Q: What does vdW-DF-C09 give for NbP (No. 187)?
A: The atomic volume is 15.8 Å³/atom.

Task: estimate the MACE-MPA-0+D3(BJ) (machine-learned potential) result for As2In5PSb2 (No. 44).
Answer: atomic volume 30.2 Å³/atom

Q: What does GGA-PBE give for SiSn (No. 225)?
A: The atomic volume is 22.6 Å³/atom.

Q: What does GGA-PBE give for InGaN2 (R3m)?
A: The atomic volume is 13.9 Å³/atom.

Task: estimate the GGA-PBEsol result for N2NbTi (No. 12) ([010] axis strained uniaxially by +1.5%).
Answer: atomic volume 10.0 Å³/atom

Q: What does SevenNet-0 (machine-learned potential) give for In5AlP6 (Pm)?
A: The atomic volume is 25.4 Å³/atom.

Task: estimate the GGA-PBE result for delafossite PdCoO2 (R-3m) (at 6 GPa).
Answer: atomic volume 10.2 Å³/atom

Q: What does PET-OMat-S (machine-learned potential) give for MoN (No. 194) (+0.8% (0001) biaxial strain)?
A: The atomic volume is 10.2 Å³/atom.
Experimentally, unstrained MoN (P63mc) has a volume of 10.01 Å³/atom (diffraction).